DFT results

| Crystal | Space group | System | Theory | Calculated band gap [eV] | experiment |
|---|---|---|---|---|---|
| Ru3Pt | Imm2 | +1.5% biaxial strain in the (001) plane | r2SCAN | 0.00 | - |
| SnSSe | P2/m | - | B3PW91 | 1.80 | SnSSe (alloy, P-3m1): band gap = 1.59 eV (nanostructure, diffuse reflectance) |